{"compound": "K2AuF4", "space_group": "C2/m", "system": "started as C2/m", "method": "DFT-PBEsol", "cell volume per atom [Å^3/atom]": 17.3}
{"compound": "FeSe", "system": "sheet, +2% uniaxial strain along a shortest lattice vector, other dimensions held", "method": "DFT-PBE", "remark": "doubtful", "lowest optical phonon frequency at Γ (imaginary shown as negative) [1/cm]": 143.1}
{"compound": "Sc2YInO6", "space_group": "R3, rhombohedral", "method": "PET-OMAD-S (machine-learned potential)", "cell volume per atom [Å^3/atom]": 12.4}
{"compound": "anatase-type ZrO2", "space_group": "I41/amd", "system": "at 3 GPa", "method": "DFT-PBE", "cell volume per atom [Å^3/atom]": 14.3, "measured": "ZrO2 (P21/c) at ambient pressure: volume 11.70 Å³/atom (diffraction)"}
{"compound": "WTiO4", "space_group": "Cmmm", "system": "+2% biaxial strain in the (010) plane, other dimensions held", "method": "DFT (r2SCAN)", "N(E) within ~0.2 eV of E_F [states/eV per atom]": 0.683}
{"compound": "PtPdSe2S2", "space_group": "P21", "method": "rev-vdW-DF2", "lowest optical phonon frequency at Γ (imaginary shown as negative) [1/cm]": 12.70}
{"compound": "K2TaNbO6", "space_group": "R3m, rhombohedral", "system": "-4.5% biaxial strain in the (11-20) plane", "method": "SevenNet-l3i5 (machine-learned potential)", "cell volume per atom [Å^3/atom]": 12.6}
{"compound": "Co2Pt3PdSi3", "space_group": "Amm2, orthorhombic", "method": "DFT-PBEsol", "N(E) within ~0.2 eV of E_F [states/eV per atom]": 0.719, "spin polarization near E_F [%]": -69.25, "largest on-site spin moment [μ_B]": 1.024}
{"compound": "B2 CoFe", "space_group": "Pm-3m, cubic", "system": "+1% biaxial strain in the (001) plane", "method": "SevenNet-l3i5 (machine-learned potential)", "remark": "without LO-TO splitting", "highest optical phonon frequency at Γ [1/cm]": 176}
{"compound": "CsSbF6", "space_group": "R-3", "method": "SevenNet-l3i5 (machine-learned potential)", "cell volume per atom [Å^3/atom]": 19.7, "measured": "volume 18.62 Å³/atom (diffraction)"}
{"compound": "Zn4SSe3", "space_group": "P3m1", "method": "DFT (LDA)", "remark": "doubtful: it includes the strain energy of another functional's geometry", "ΔH_f [eV per atom]": -0.69}
{"compound": "Rb2MgFe3F12", "space_group": "C2/m, monoclinic", "method": "PBE+U", "length of lattice vector a [angstrom]": 12.70, "length of lattice vector b [angstrom]": 7.460, "cell parameter along the c axis [angstrom]": 7.404, "interaxial angle β in the conventional cell [degrees]": 124.2}
{"compound": "GeSi2O6", "space_group": "C2/c, monoclinic", "method": "DFT (r2SCAN)", "avg. NN distance at the Ge site (6 neighbors) [angstrom]": 1.909}
{"compound": "Ti", "space_group": "Fm-3m", "method": "LDA+SOC", "N(E) within ~0.2 eV of E_F [states/eV per atom]": 1.743, "mean magnitude of the group velocity on the Fermi surface [10⁵ m/s]": 3.424}
{"compound": "ZrBrCl", "space_group": "P4/nmm, tetragonal", "system": "on the lattice of TiBrCl", "method": "PET-OMat-S (machine-learned potential)", "remark": "without LO-TO splitting", "highest optical phonon frequency at Γ [1/cm]": 241}
{"compound": "wurtzite MgO", "system": "-0.8% uniaxial strain along [11-20]", "method": "DFT-PBEsol", "avg. transverse strain ε_T [%]": 0.365}
{"compound": "NiRhZnSi", "space_group": "F-43m, cubic", "system": "at 6 GPa", "method": "DFT-PBE", "lowest optical phonon frequency at Γ (imaginary shown as negative) [1/cm]": 160.7}
{"compound": "GaInZr2N4", "space_group": "Cmmm, orthorhombic", "system": "on the lattice of ScInZr2N4", "method": "DFT-PBEsol", "calculated band gap [eV]": 0.00}
{"compound": "Cd2Cl3Br", "space_group": "P-6m2", "method": "DFT-PBEsol", "m_e* [m_e]": 0.23}
{"compound": "Ga2Se2Te", "system": "sheet", "method": "DFT (LDA)", "vacuum work function [eV]": 5.51}
{"compound": "B2 MgLa", "space_group": "Pm-3m", "method": "DFT (r2SCAN)", "cell volume per atom [Å^3/atom]": 31.3, "measured": "volume 31.29 Å³/atom (diffraction)"}
{"compound": "W3Se5Te", "system": "sheet", "method": "PBE0@PBE", "remark": "doubtful", "E_vac − E_CBM [eV]": 2.89}
{"compound": "VMoS4", "space_group": "P-6m2, hexagonal", "method": "PBE+D3(BJ)", "cell volume per atom [Å^3/atom]": 16.9}
{"compound": "cubic SrCoO3", "system": "+2% biaxial strain in the (111) plane", "method": "DFT-PBEsol", "length of lattice vector a [angstrom]": 3.817, "density [g/cm3]": 5.811, "mean distance to the closest neighbouring atom [angstrom]": 2.061, "shortest center-to-vertex distance in the Co coordination polyhedron [angstrom]": 1.909, "distance from cobalt to the furthest atom in its first coordination sphere [angstrom]": 1.909, "relative change in the (111) interplanar spacing [%]": -1.286, "measured": "unstrained SrCoO3 (cubic perovskite, Pm-3m): a = 3.855 Å; unstrained SrCoO3 (perovskite, Pm-3m): density 5.605 g/cm³ (from unit-cell volume)"}